Computed values

crystal, space group, system, functional, remark, result, observed
Fe3CoN4, #25, -, PBEsol, -, volume per atom 9.2 Å^3/atom, -
BiSn3Cu4Ba2, #115, -, OFR2, -, theoretical band gap 0.00 eV, -
Al6Cu3Co, #156, -, SG4, -, DOS within ~0.2 eV of E_F 0.194 states/eV per atom, -
PdRb2S2, #36, -, PBEsol, -, "G_H 12.08 GPa; VRH Young's modulus 32.48 GPa; ν_VRH 0.344; longitudinal sound velocity v_l (polycrystalline) 3.447 km s⁻¹; speed of sound (shear waves, polycrystal) 1.680 km s⁻¹", -
AlTi4N3, #194, "(10-10) biaxial strain, ε = +1%", optPBE-vdW, -, volume per atom 11.6 Å^3/atom, unstrained AlTi4N3 (P63/mmc): volume = 11.33 Å³/atom (diffraction)
C10H6Tl2F4N4, #12, -, rVV10, -, electron effective mass 2.15 m₀, -
AuCaAs, #187, "ε_[1-100] = +2.4%, uniaxial", r²SCAN+D3(BJ), -, DOS within ~0.2 eV of E_F 0.225 states/eV per atom; mean carrier speed at the Fermi energy 4.316 10⁵ m/s, -
Cu7Ni5, #156, -, PBEsol, -, net spin moment 0.15 Bohr magnetons per atom, -
Cu3Nb2, #139, -, LDA, doubtful: it includes the strain energy of another functional's geometry, formation energy per atom 0.20 eV per atom, -
PbCl2F, #139, -, PBEsol+D3(BJ), -, theoretical band gap 0.85 eV, -
Pb2Cd3Se4Te, #160, -, HSE06, -, formation energy per atom -0.57 eV per atom, -
Ni3Sn4, C2/m, -, PBEsol, -, volume per atom 17.5 Å^3/atom, volume = 17.86 Å³/atom (diffraction)